| formula | symmetry | system | theory | remark | result | observed |
|---|---|---|---|---|---|---|
| (110)-oriented Rh$_{8}$Cr surface | I4/mmm | 11.3 Å thick layer | r2SCAN+rVV10 | - | surface energy γ 2.92 J/m2 | - |
| β-gallium(III) selenide | Cc | Nb at the Ga position (site 2 of 2), substituted fraction x = 1/12 | HSE06 | - | calculated largest energy gap near the Fermi level 1.481 eV; calculated gap between the highest occupied and lowest unoccupied levels 1.481 eV; net spin magnetic moment per cell 2 μ_B; maximum local spin moment 1.280 μ_B | undoped Ga2Se3 (Cc): band gap = 2.28 eV (optical absorption edge) |
| AgCsPSe$_{3}$ | P2$_{1}$/c | - | HSE06 | - | calculated largest energy gap near the Fermi level 2.458 eV; calculated gap between the highest occupied and lowest unoccupied levels 2.458 eV | band gap = 2.55 eV (powder, 295 K, diffuse reflectance) |
| ReW$_{2}$TaSe$_{8}$ | Pmm2 | - | rVV10 | - | spin polarization around the Fermi energy 2.43 %; ω$_{max}$(Γ) of the simulation cell 273.2 cm-1; maximum local spin moment 0.160 μ_B; VRH Poisson's ratio 0.239 | - |
| RbNa2SbO4 | I-42m | - | PBEsol | - | B$_{0}$ 39 GPa | - |
| (010)-oriented HfCu$_{2}$Tl$_{2}$Se$_{4}$ surface | C2/m | 5.8 Å thick layer | HSE06 | - | calculated minimum direct energy gap 1.653 eV | - |
| lead zirconate (PbZrO$_{3}$) | Imma | Nb at the Zr position, substituted fraction x = 1/6 | GAM | doubtful: it includes the strain energy of another functional's geometry | energy of substitution 3.00 eV | - |
| Si$_{11}$Ge | C2 | - | GAM | - | mean atomic volume 18.2 A^3/atom | - |
| (100)-oriented orthorhombic CuSrO$_{2}$ surface | - | 7.2 Å thick layer | r2SCAN+D3(BJ)-ATM | - | work function φ 2.22 eV | - |
| Ta5Ru6Pt | Immm | (001) surface, 19.0 Å film | r²SCAN | - | surface energy γ 2.87 J/m2 | - |
| (110)-oriented Au$_{4}$HfMg$_{3}$ surface | P4/mmm | 6.9 Å thick layer | PBEsol | - | surface energy γ 1.15 J/m2 | - |
| CuAu$_{3}$Hf$_{2}$ | - | (110) film, ~7 Å thick, outermost Au replaced by Pd | HSE06 | - | electronic density of states near the Fermi level (within about 0.2 eV) 0.462 states/eV per atom | - |
| silver dichromate (Ag$_{2}$Cr$_{2}$O$_{7}$) | P$\bar{1}$ | Mo at the Cr position (site 1 of 2), substituted fraction x = 1/8 | DD-r2SCANH+SOC | doubtful: the cells may differ in a second way, such as a distortion that only some of them made, so their differences needn't come from the stated change | calculated largest energy gap near the Fermi level 2.571 eV; calculated gap between the highest occupied and lowest unoccupied levels 2.571 eV | - |
| NbW2S3Se3 | P3m1 | V substituting for Nb, 1 in 4 | PET-OMat-S (machine-learned potential) | doubtful: it includes the strain energy of another functional's geometry | energy of substitution 0.30 eV | - |
| CoIrMn$_{6}$ | P$\bar{6}$m2 | neutral Mn vacancy defect (site 2 of 2), supercell size: 24 atoms, reference: pure elements | HSE06 | doubtful: it includes the strain energy of another functional's geometry | energy of formation 0.67 eV | - |
| CuPt$_{2}$Y$_{3}$Mg$_{3}$ | P31m | neutral Pt vacancy defect, supercell size: 27 atoms, reference: pure elements | rMS-RPBEl | doubtful: it includes the strain energy of another functional's geometry | energy of formation 2.86 eV | - |
| InYI$_{6}$ | C2 | sheet, 2 layers thick | rVV10 | - | energy of cleavage 0.26 J/m2 | - |
| V$_{8}$Ta$_{3}$Zr | P3m1 | neutral vanadium vacancy defect (site 1 of 4), supercell size: 36 atoms, reference: pure elements | SevenNet-l3i5 (machine-learned potential) | - | energy of formation 2.08 eV | - |
| NbBiBa$_{2}$O$_{6}$ | R3 | neutral Ba vacancy defect (site 1 of 2), simulation box of 30 atoms | optB88-vdW | - | calculated largest energy gap near the Fermi level 2.370 eV; calculated gap between the highest occupied and lowest unoccupied levels 0.000 eV | NbBiBa2O6 (double perovskite, R-3): band gap = 2.8 eV (film, 300 K, UV-vis-NIR absorption) |
| Ru$_{5}$Ti$_{4}$Ge | P4/mmm | - | PBEsol | - | mean atomic volume 14.0 A^3/atom | - |
| Zn8S5Te3 | Cm | - | HSE06 | - | unit cell dimension a 27.27 angstrom; unit-cell edge length b 4.031 angstrom; c lattice constant 6.969 angstrom | - |
| La$_{2}$GeI$_{2}$ | - | Br at the I position in a sheet, substituted fraction x = 1/14 | LDA | doubtful: the result may have an error that comes from the set-up or the analysis | EA 4.85 eV | - |
| KOsOCl4 | - | Cs substituting for K in a sheet, 1 in 4 | mBEEF | - | work function φ 7.09 eV | - |
| CsCl-type neptunium arsenide | Pm$\bar{3}$m | - | SOGGA | - | electronic density of states near the Fermi level (within about 0.4 eV) 2.394 states/eV per atom; spin polarization around the Fermi energy 88.83 %; maximum local spin moment 3.743 μ_B | NpAs (Fm-3m): ordered moment = 2.5 μB (for Np) |